Computed values

compound; space group; case; method; remark; result; measured
Cu2CdSnTe4; P1, triclinic; -; r²SCAN; -; formation energy -0.22 eV/atom; -
FeCo2Ni2; R3m, rhombohedral; -0.75% isotropic strain within the (0001) plane; r²SCAN; -; "density of states within about 0.2 eV of the Fermi level 0.958 states/eV per atom; spin polarisation near the Fermi level -73.09 %; largest spin moment on one atom 2.726 μB"; -
Sr3Ge2O7; I4/mmm, tetragonal; -; TASK; -; hole mass (harmonic mean over directions) 1.500 m_e; -
Co2B; I4/mcm, tetragonal; pressurized to 5 GPa; HSE; -; magnetic moment 0.97 μB/atom; Co2B (I4/mcm): net moment 0.54 μB/atom (at a low temperature, by magnetometry, on a single crystal)
LuBiC3N6; R3; -; HSE; -; "onset of strong absorption (10 per μm) 4.011 eV; reflectance at 589 nm 12.67 %; refractive index at 589 nm 2.105; extinction coefficient at 589 nm 0.000; refractive index at 193 nm 1.780; extinction coefficient at 193 nm 1.199"; -
Ca2BiNbO6; C2/m, monoclinic; -1% [010] uniaxial strain; r²SCAN; -; electron effective mass 0.50 m_e; -
Hf3SnSe8; R-3m, rhombohedral; -; HSE06+D3(BJ); -; density of states within about 0.4 eV of the Fermi level 0.122 states/eV per atom; -
Fe3CoNi2; C2/m, monoclinic; at the lattice parameters of Fe3CoPd2; GGA-PBEsol; -; magnetic moment 1.83 μB/atom; -
MnFe3Co3Pt; Pmm2, orthorhombic; -; r²SCAN; -; "lattice constant a 2.857 Å; lattice constant b 4.169 Å; lattice constant c 8.258 Å; density 10.04 g/cm³; mean distance to the nearest neighbour 2.466 Å; shortest distance from Co to its first shell of neighbours 2.357 Å"; -
AlGaN2; P21/m; -; vdW-DF-C09; doubtful: it includes the strain energy of another functional's geometry; formation energy -0.15 eV/atom; -
Cr5Al2C3; R-3m, rhombohedral; -; SevenNet-l3i5 (machine-learned potential); -; "elastic constant C44 73.61 GPa; Poisson's ratio (Hill average) 0.344; longitudinal speed of sound in a polycrystal 7.311 km/s; transverse speed of sound in a polycrystal 3.561 km/s; elastic Debye temperature 541.1 K"; -
Cs3Cu2I; P4/mmm, tetragonal; -; GGA-PBEsol; -; "elastic constant C44 2.73 GPa; Poisson's ratio (Hill average) 0.273; longitudinal speed of sound in a polycrystal 2.018 km/s; transverse speed of sound in a polycrystal 1.127 km/s; elastic Debye temperature 109.0 K"; -